We ran vdW-DF2 on CuLaOTe (P4/nmm) and found that its E_form is -2.0 eV/atom. When ErPdSb (F-43m) is measured, the band gap is 0.28 eV (polycrystal, Arrhenius slope of high-temperature resistivity). We ran revPBE+D3 on ErPdSb (F-43m) (remark: 4f levels left out) and found that its calculated electronic band gap is 0.2 eV. Experimentally, CeCo3B2 (P6/mmm) has a volume of 11.23 Å³/atom (diffraction). When CeCo3B2 (P6/mmm) is calculated with BEEF-vdW, the volume per atom is 11 Å^3/atom. In experiments on CdP2Sn (I-42d), the band gap is 1.17 eV (chalcopyrite, 298 K, direct). When CdP2Sn chalcopyrite is calculated with PBE0, the calculated electronic band gap is 1.8 eV. When LiBa4Ga5Se12 (P-421c) (on the r2SCAN+rVV10 structure) is calculated with DD-r²SCANH with spin-orbit coupling, the calculated Eg^dir is 3.35 eV. As measured, CsPbBr3 (Pnma) has a Young's modulus of 15.8 GPa. When orthorhombic CsPbBr3 (Pnma) is calculated with PBE+D3, the shear modulus (isotropic average) is 6.37 GPa, the polycrystalline Young's modulus E is 17.1 GPa, the isotropic Poisson ratio ν is 0.344, the c11 is 28.1 GPa, the c12 is 12.6 GPa and the c13 is 17.2 GPa. In experiments on SeZn (F-43m), the formation enthalpy is -159.1 kJ/mol (298 K). We ran RPBE on sphalerite SeZn and found that its E_form is -0.7 eV/atom. When AsCu4KS4 (P21) is calculated with SCAN, the calculated Eg^dir is 1.43 eV. As measured, Li4GeS4 (Pnma) has a = 14.034, b = 7.755, c = 6.15 Å (diffraction, on the paper's own axes). When Li4GeS4 (Pnma) is calculated with r2SCAN meta-GGA, the lattice parameter a is 14.066 Å, the b is 7.741 Å and the lattice parameter c is 6.178 Å. Experiment gives AlF6Na3 (P21/c) a = 5.414 Å (monoclinic alpha phase, 295 K, P21/n setting, diffraction, on the paper's own axes). When AlF6Na3 (P21/c) is calculated with HSEsol, the lattice parameter a is 5.350 Å, the b is 5.566 Å, the lattice parameter c is 9.360 Å and the unit-cell angle β is 124.66 degrees. Measurements on GaN (F-43m) find a = 4.54 Å (zincblende, transmission electron microscopy). When zinc-blende GaN (F-43m) is calculated with HSE06+D3, the lattice parameter a is 4.465 Å. Experimentally, MgO3Si (R-3) has a shear modulus of 132 GPa (single crystal, Brillouin spectroscopy at room conditions), a Poisson's ratio of 0.24 (akimotoite), a C11 of 472 GPa (ilmenite structure, 298 K), a C12 of 153 GPa (single crystal, Brillouin spectroscopy at room conditions) and a C13 of 70 GPa (ilmenite structure, 298 K). Experimentally, MgO3Si (phase not stated) has a Young's modulus of 90 GPa (ceramic). We ran r2SCAN meta-GGA on MgO3Si ilmenite and found that its shear modulus (isotropic average) is 134 GPa, its polycrystalline Young's modulus E is 333 GPa, its isotropic Poisson ratio ν is 0.239, its c11 is 465 GPa, its c12 is 152 GPa and its c13 is 80.8 GPa. As measured, AgTe2Tl (I-4m2) has a formation enthalpy of -71.51 kJ/mol, or -0.1853 eV/atom (298 K, EMF). When AgTe2Tl (I-4m2) is calculated with RPBE, the E_form is 0.0 eV/atom. When SrHI3O9 (P21/c) (on the r2SCAN structure) is calculated with r²SCANh, the calculated electronic band gap is 4.5 eV. In experiments on HgIn2Te4 (I-42m), the band gap is 0.9 eV (defect stannite, single crystal, 300 K, direct, E perpendicular to c, electroreflectance). When HgIn2Te4 (I-42m) is calculated with DFT (PBE), the calculated electronic band gap is 0.4 eV. In the lab, GaV4S8 (R3m) shows an ordered moment of 0.3 μB (for V, the larger of two sites' moments, at 1.5 K, by neutron diffraction, on a powder). When GaV4S8 (F-43m) is calculated with HSE06+D3, the site-resolved spin magnetic moment of V is 1.60 μ_B.